Computed values

According to PET-OMAD-S (machine-learned potential), F3Mg3N (Pm-3m, No. 221) has an average volume per atom of 10.7 Å3/atom. Experimentally, it has a volume of 10.71 Å³/atom (diffraction).

According to CAM-B3LYP, AlB3N4 (P-43m, No. 215) (+1.5% uniaxial strain along [111]) has a calculated E_g^dir of 8.312 eV.

According to MS2, wurtzite boron phosphide has an average volume per atom of 11.6 Å3/atom. When BP (F-43m) is measured, the volume is 11.68 Å³/atom (diffraction).

According to DFT-PBEsol, As3Ca (C2/m, No. 12) has an average volume per atom of 22.1 Å3/atom. In experiments on As3Ca (P-1), the volume is 22.86 Å³/atom (diffraction).

At the DFT-HSE06 level, In5LaRh (P4/mmm, No. 123) shows a formation energy of -0.61 eV atom⁻¹.

According to DFT-PBEsol, AgRu2W (Cmcm, No. 63) (on the lattice of WRu2Ir) has an electron-phonon coupling strength λ of 0.513 and an electronic mean free path ℓ at room temperature of 2.855 nm.

At the HISS level, CdIn2Ni9 (P-3m1, No. 164) (remark: doubtful: the cell isn't fully relaxed) shows an average volume per atom of 14.4 Å3/atom.

At the DFT-r2SCAN level, CaSe (F-43m) shows an average volume per atom of 35.3 Å3/atom.

At the DFT-r2SCAN level, B4Nb (Immm, No. 71) (on the lattice of CrB4) (remark: without LO-TO splitting) shows a highest Γ-point phonon frequency of 1124 cm-1.

At the HSE06+D3(BJ) level, beta-ethanedioic acid (at 4 GPa) (remark: without LO-TO splitting) shows a highest Γ-point phonon frequency of 2901 cm-1.

At the r²SCAN+D3(BJ) level, SrCaBi4O8 (Cm) (+2.4% biaxial strain in the (100) plane) shows a lowest optical phonon frequency at Γ (imaginary shown as negative) of 33.22 cm-1.

At the MGGAC level, Ca4N6NbTa (C2, No. 5) shows a calculated bandgap energy of 1.73 eV.